Calculated properties

formula & space group & observed & method & V/N [Å³ per atom] \\
\hline
triclinic AgPd(IO3)3 & P-1 & volume 15.61 Å³/atom (173 K, diffraction) & revPBE+D3 & 16 \\